Computed values

| compound | symmetry | case | experiment | functional | average volume per atom [Å^3/atom] |
|---|---|---|---|---|---|
| orthorhombic YFe2B6 | Immm, no. 71 | non-spin-polarized | - | r²SCAN | 8.7 |
| Cu8Mn7FeO16 | P-1 | - | - | r2SCAN+U | 11.5 |
| rhombohedral Ti5In2C3 | R-3m, no. 166 | - | - | r²SCAN | 14.0 |
| orthorhombic Rh16HfW7O48 | Fmmm, no. 69 | - | - | r²SCAN | 10.8 |
| tetragonal BiGa3Te2 | I4/mmm, no. 139 | - | - | r2SCAN+rVV10 | 25.1 |
| hexagonal V3N2 | P6_3/mmc, no. 194 | - | - | r²SCAN | 9.6 |
| Sc2Se3 | Fddd | - | - | r2SCAN+rVV10 | 23.8 |
| cubic ordered CdSe0.75S0.25 | P-43m, no. 215 | - | - | r2SCAN+rVV10 | 27.5 |
| double perovskite Ba2NiMoO6 | Fm-3m | - | volume 13.03 Å³/atom (diffraction) | r2SCAN+U+rVV10 | 13.0 |
| Ti8V24BC8 | Pm | no spin | - | r²SCAN | 11.9 |
| chalcopyrite MgSiAs2 | I-42d, no. 122 | - | - | HSE06 | 23.4 |
| CrAl35As18P18 | Pm | - | - | r2SCANh | 21.6 |
| KTi2As2O | P4/mmm | no spin | - | r²SCAN | 20.1 |
| cubic Nb6FeAl | Pm-3, no. 200 | - | - | r²SCAN | 17.0 |
| CrSb3C8N8H20F24 | P1 | - | - | r2SCAN+rVV10 | 10.4 |
| Fe5Pt4 | I4/mmm | - | - | r²SCAN | 13.8 |
| tetragonal Tb2Au2In | P4/mbm, no. 127 | - | - | r2SCAN+rVV10 | 23.1 |
| monoclinic CaMn2Bi2 | P2_1/m, no. 11 | - | - | r2SCAN+rVV10 | 26.0 |
| Lu17Al6ZrO36 | P1 | - | - | r²SCAN | 12.3 |
| orthorhombic CaNiGe | Pnma, no. 62 | - | - | r²SCAN | 17.8 |
| tetragonal Sr2Ta5O9 | P4/mmm, no. 123 | - | - | r2SCAN+rVV10 | 12.8 |
| orthorhombic Sc3Ir4Al | Pmmm, no. 47 | - | - | r²SCAN | 15.8 |
| triclinic Ho2CuGe4O12 | P-1, no. 2 | - | volume 13.06 Å³/atom (diffraction) | r2SCAN+rVV10 | 12.9 |
| triclinic AgAsSe2 | P-1, no. 2 | non-spin-polarized | AgAsSe2 (R-3m): volume 22.54 Å³/atom (diffraction) | r2SCANh | 22.7 |